| compound | symmetry | functional | B0 [GPa] | experimental value |
|---|---|---|---|---|
| Nb3W3Mo3MnFe2 | Imm2 | SevenNet-0 (machine-learned potential) | 229 | - |
| Pb2Cd2S3Te | Pm, no. 6 | SevenNet-0 (machine-learned potential) | 31 | - |
| CsVOBr4 | C2, no. 5 | PBEsol | 8 | - |
| Pd2CuAgSn8 | I4/mmm, no. 139 | rev-vdW-DF2 | 62 | - |
| Mg2Cd4TeSSe4 | C2/m, no. 12 | PBEsol | 66 | - |
| ordered Ta0.5Nb2.5Si2 | P4/m, no. 83 | PET-OMat-S (machine-learned potential) | 192 | - |
| ordered AgBr1.5Cl0.5 | Pm, no. 6 | rVV10 | 25 | - |
| rock-salt GaTe | Fm-3m | PBEsol | 57 | GaTe (C2/m): bulk modulus = 36.1 GPa (high-pressure diffraction) |
| CaMg6In2 | P4/mmm, no. 123 | PBEsol | 38 | - |
| half-Heusler ScPtBi | - | r²SCAN | 109 | - |
| KMg4Sb3 | P4/mmm, no. 123 | PBEsol | 23 | - |
| K2FeGeTe4 | I-42m, no. 121 | PBEsol | 20 | - |
| Ir4Pd2InGa5 | I4/mmm | PBEsol | 201 | - |
| Sc4ZrN4 | I4/m, no. 87 | PBEsol | 179 | - |
| LiIrSe2 | P-3m1, no. 164 | LDA | 72 | - |
| NbWCr2 | Fm-3m | r²SCAN | 260 | - |
| CSi9 | Imm2 | PBEsol | 104 | - |
| Ca2Zn2SiAl | P-6m2 | PBEsol | 51 | - |
| NaLiCa2SbP | Pm, no. 6 | HSEsol | 36 | - |
| Cd5NiO6 | C2/m, no. 12 | PET-OMat-S (machine-learned potential) | 130 | - |
| CdHg2Zn2Te5 | R3m, no. 160 | PET-OMat-S (machine-learned potential) | 36 | - |
| Sc2Hf3N4 | P-3m1, no. 164 | PBEsol | 211 | - |
| Ba2Rh4Ga2AsP | Amm2, no. 38 | PBEsol | 72 | - |
| Cd2SrS3 | Immm, no. 71 | SOGGA11 | 61 | - |